Computed values

formula & space group & case & lab value & theory & computed E_gap [eV] \\
\hline
SiGe & C2/c & - & Si0.5Ge0.5 (alloy, amorphous): optical gap 1.45 eV (film, hydrogenated a-Si,Ge:H, about 50 at.% Ge, glow discharge, Tauc plot) & HSEsol & 0.98 \\
barium pernitride & No. 15 & - & - & r2SCAN+rVV10 & 0.00 \\
LiLa2TaS4O2 & No. 1 & - & - & r2SCAN & 1.88 \\
layered lithium niobite & - & - & - & sX-LDA & 2.14 \\
gallium niobate & No. 12 & (001)-plane biaxial strain: +1.5% & - & HSE06 & 5.07 \\
Mg5CdO6 & No. 10 & in the Mg5ZnO6 lattice & - & mBJ & 5.14 \\
RbLi2InBr5Cl & No. 1 & - & - & DD-r2SCANH & 5.98 \\
HfZr2S6 & No. 12 & - & - & HSE06 & 1.73 \\
Ag2Al & No. 225 & - & - & BLYP & 0.00 \\
InAl3P4 & Amm2 & at 3 GPa & - & HSE06 & 2.00 \\
Ba3CaBiTe2Br & No. 71 & - & - & evGW0@PBEsol & 1.37 \\
orthorhombic barium disilicide & No. 62 & - & band gap 1.3 eV (orthorhombic BaSi2 type, 300 K, indirect) & GW (G0W0@r2SCAN) & 1.43 \\
rock-salt germanium monoselenide & - & - & GeSe (orthorhombic): band gap 1.2 eV (approximate value) & HSE06 & 0.41 \\
NaAg2BiBr3Cl3 & No. 1 & - & - & LDA & 2.00 \\
AlGa2N3 & Imm2 & - & AlGa2N3 (alloy, P63mc): band gap 4.09 eV (film, photoluminescence peak) & HSE06 & 3.77 \\
α-MgCl2 & R-3m & - & band gap 9.2 eV & HSEsol & 6.86 \\